* Cu$_{2}$GeSTe$_{2}$ [Imm2, no. 44], +0.75% shear strain between [100] and [010]: hybrid DFT (HSE06) calculated band gap 0.00 eV
* NiRu7 [Fm-3m]: GFN1-xTB (tight binding) K$_{0}$ 190 GPa
* Pt$_{4}$FeZn$_{3}$ [I4/mmm, no. 139]: SevenNet-l3i5 (machine-learned potential) volume per atom 14.5 Å3/atom
* Ni$_{2}$CuIn$_{2}$ [P-3m1, no. 164]: MACE-MPA-0 (machine-learned potential) E$_{form}$ -0.07 eV/atom
* C$_{4}$H$_{6}$N$_{6}$O$_{3}$ [C2/c, no. 15], at 1 GPa: rVV10 volume per atom 9.0 Å3/atom; vs experimental value: C4H6N6O3 (C2/c) at ambient pressure: volume 9.76 Å³/atom (100 K, diffraction)
* Mn$_{3}$SnGe$_{2}$ [P6/mmm, no. 191]: PBEsol+DMFT largest local d moment surviving at long times in the paramagnet 1.815 μ_B, largest instantaneous d-shell magnetic moment 2.529 μ_B
* Li$_{3}$In$_{2}$ [R-3m, no. 166], -0.5% biaxial strain in the (0001) plane: DFT (r2SCAN) out-of-plane strain normal to (0001) 0.068 %
* TaVSSe$_{3}$ [P3m1, no. 156]: rev-vdW-DF2 cell parameter a 3.374 angstrom, unit-cell edge length c 12.21 angstrom, mass per unit volume 6.906 g/cm³, average nearest-neighbor distance 2.503 angstrom
* SrLaCu$_{2}$Ga$_{12}$ [I4/mmm, no. 139]: DFT (PBEsol) E$_{form}$ -0.37 eV/atom
* Fe$_{2}$CrCSn [P4/mmm, no. 123]: rMGGAC (remark: doubtful) total magnetic moment per atom 0.51 Bohr magnetons per atom
* RbRhS$_{2}$ [R-3m, no. 166]: QSGW calculated band gap 2.28 eV
* Sb$_{4}$N$_{6}$O [Pnnm, no. 58]: hybrid DFT (HSE06) volume per atom 21.3 Å3/atom
* LaPdCuZn [R3m, no. 160], -1.5% biaxial strain in the (0001) plane: DFT (r2SCAN) near-Fermi-level density of states (DOS, window half-width ≈ 0.2 eV) 0.587 states/eV per atom, mean Fermi speed 5.164 10⁵ m/s, E(ε) − E(0) 3.699 meV atom⁻¹, average in-plane stress (tensile positive) -1.960 GPa
* ordered PdSi$_{2.5}$Ge$_{0.5}$P$_{2}$ [P1, no. 1], -3% uniaxial strain along [010]: hybrid DFT (HSE06) calculated direct band gap 1.309 eV, E(ε) − E(0) 9.465 meV atom⁻¹, applied uniaxial stress (σ > 0 for tension) -5.818 GPa
* CaAgSe$_{2}$ [P4/mmm, no. 123]: TPSS calculated band gap 0.00 eV
* Sr$_{2}$Ir$_{4}$CuSb$_{3}$ [P-4m2, no. 115]: DFT (r2SCAN) near-Fermi-level density of states (DOS, window half-width ≈ 0.2 eV) 0.507 states/eV per atom